Simulation summary

Within PET-OMat-S (machine-learned potential), FeNi2Pt (Pmmm) is found to have a Hill shear modulus of 79.99 GPa, a VRH Young's modulus of 210.1 GPa, a Poisson's ratio (Voigt–Reuss–Hill average) of 0.313, a longitudinal sound velocity vl (polycrystalline) of 4.885 km s⁻¹, a transverse wave speed cT in a polycrystalline solid of 2.547 km s⁻¹ and a θD^el of 366.6 K.

Within GFN1-xTB (tight binding), cubic AlAs is found to have a Hill shear modulus of 27.43 GPa, a VRH Young's modulus of 72.39 GPa, a C11 of 89.59 GPa, a C12 of 55.36 GPa, a C44 of 37.64 GPa and a Poisson's ratio (Voigt–Reuss–Hill average) of 0.319. In experiments on it, the shear modulus is 42.4 GPa, the Young's modulus is 116 GPa, the C11 is 120.5 GPa (cubic, 298 K), the C12 is 57.2 GPa (zinc blende, 300 K), the C44 is 59.9 GPa (zinc blende, 77 K) and the Poisson's ratio is 0.3 (zincblende).

Cu (Fm-3m, No. 225) was studied in MACE-MPA-0 (machine-learned potential), where its Hill shear modulus equals 45.75 GPa, its VRH Young's modulus equals 122.9 GPa, its C11 equals 157.6 GPa, its C12 equals 117.4 GPa and its C44 equals 78.57 GPa. Measurements on it find a shear modulus of 48.3 GPa (293 K, 99.9% purity), a Young's modulus of 125 GPa (fcc, 298 K), a C11 of 168 GPa (single crystal, 300 K), a C12 of 123 GPa (fcc, single crystal, 298 K) and a C44 of 75.7 GPa (single crystal, 298 K).

Within vdW-DF-cx, 2H-SiC (P63mc) (started as wurtzite) is found to have a Hill shear modulus of 187.3 GPa, a VRH Young's modulus of 437.6 GPa, a relative total energy (P-6m2 phase taken as zero) of -597.1 meV per atom, a Poisson's ratio (Voigt–Reuss–Hill average) of 0.168 and a Vickers hardness predicted by an empirical model of 28.28 GPa. As measured, SiC (6H, P63mc) has a shear modulus of 194 GPa (ceramic, representative of fully dense polycrystal). As measured, SiC (phase not stated) has a Knoop hardness of 2500 kgf/mm² (100 g load, average). As measured, SiC (α, P63mc) has a Young's modulus of 450 GPa (pressureless-sintered dense commercial ceramic) and a Poisson's ratio of 0.19 (ceramic).

Within MACE-MPA-0 (machine-learned potential), AlGaIn₂Se₆ (P-6m2, No. 187) is found to have a Hill shear modulus of 13.57 GPa, a VRH Young's modulus of 37.76 GPa, a C11 of 77.78 GPa, a C12 of 68.37 GPa, a C13 of 32.44 GPa and a C33 of 97.71 GPa.

Within AM05, In₄Sb₃P (P-43m, No. 215) is found to have a Hill shear modulus of 23.20 GPa, a VRH Young's modulus of 59.42 GPa, a C11 of 66.30 GPa, a C12 of 34.56 GPa, a C44 of 29.93 GPa and a Poisson's ratio (Voigt–Reuss–Hill average) of 0.281.

Within GFN1-xTB (tight binding), Ti5NbN6 (P-3m1) is found to have a Hill shear modulus of 113.6 GPa, a VRH Young's modulus of 293.6 GPa, a C11 of 406.3 GPa, a C12 of 159.4 GPa, a C13 of 156.6 GPa and a C33 of 366.6 GPa.

Within SevenNet-l3i5 (machine-learned potential), Hf₂PbCaO₆ (P4/mmm, No. 123) is found to have a Hill shear modulus of 83.21 GPa, a VRH Young's modulus of 214.0 GPa, a C11 of 334.4 GPa, a C12 of 81.88 GPa, a C13 of 83.18 GPa and a C33 of 335.0 GPa.

Within PET-OMat-S (machine-learned potential), T2-Ta₅B₂Si (I4/mcm, No. 140) is found to have a Hill shear modulus of 174.0 GPa, a VRH Young's modulus of 421.9 GPa, a C11 of 479.4 GPa, a C12 of 111.0 GPa, a C13 of 143.5 GPa and a C33 of 444.8 GPa.

Within MACE-MPA-0 (machine-learned potential), B1 CrN (remark: not the ground state) is found to have a Hill shear modulus of 37.49 GPa, a VRH Young's modulus of 103.6 GPa, a C11 of 319.8 GPa, a C12 of 58.01 GPa, a C44 of 10.36 GPa and a Poisson's ratio (Voigt–Reuss–Hill average) of 0.381. Experiment gives CrN (Fm-3m) a Young's modulus of 400 GPa (298 K). Experiment gives CrN (Fm-3m) a C11 of 540 GPa (film, X-ray diffraction strain analysis of a polycrystalline coating) and a Poisson's ratio of 0.22 (film).

Within EAM (force field), Ag₂Mg (Fd-3m, No. 227) is found to have a Hill shear modulus of 27.40 GPa, a VRH Young's modulus of 73.63 GPa, a C11 of 106.0 GPa, a C12 of 64.90 GPa, a C44 of 33.22 GPa and a Poisson's ratio (Voigt–Reuss–Hill average) of 0.344.

Within DFT (PBEsol), zinc-blende HgSe (F-43m) is found to have a Hill shear modulus of 14.42 GPa, a VRH Young's modulus of 39.56 GPa, a C11 of 61.19 GPa, a C12 of 46.27 GPa, a C44 of 22.38 GPa and a Poisson's ratio (Voigt–Reuss–Hill average) of 0.371. Measurements on it find a shear modulus of 14.8 GPa (isotropic average of measured elastic constants), a C11 of 69 GPa (0 K, 10 MHz ultrasonic pulse-echo), a C12 of 44 GPa (cubic), a C44 of 22 GPa (cubic) and a Poisson's ratio of 0.361 (isotropic average of measured elastic constants).